r2SCAN+U, at 300 K with vibrations run on Li5Cr2V5O12 (lithium chromium vanadium oxide) (P1, No. 1) finished: volume at 300 K with vibrations by r2SCAN+U = 9.05 Å³ per atom
r2SCAN+U, at 300 K with vibrations run on MnLi2Si2O6 (Fdd2, No. 43) finished: volume at 300 K with vibrations by r2SCAN+U = 11.69 Å³ per atom
r2SCAN+U, at 300 K with vibrations run on SrMn2O3 (strontium manganese oxide) (P-3m1, No. 164) finished: volume at 300 K with vibrations by r2SCAN+U = 12.98 Å³ per atom
r2SCAN+U, at 300 K with vibrations run on TiTaO4 (P-421m) finished: volume at 300 K with vibrations by r2SCAN+U = 11.48 Å³ per atom
r2SCAN+U, at 300 K with vibrations run on NbCr2Y4SbO14 (P2221, No. 17) finished: volume at 300 K with vibrations by r2SCAN+U = 12.18 Å³ per atom
r2SCAN+U, at 300 K with vibrations run on manganese aluminate spinel finished: volume at 300 K with vibrations by r2SCAN+U = 9.99 Å³ per atom
r2SCAN+U, at 300 K with vibrations run on TiLaAsO6 (P6322, No. 182) finished: volume at 300 K with vibrations by r2SCAN+U = 12.76 Å³ per atom
r2SCAN+U, at 300 K with vibrations run on 3R-copper scandium oxide finished: volume at 300 K with vibrations by r2SCAN+U = 12.85 Å³ per atom [observed: volume 12.75 Å³/atom (diffraction)]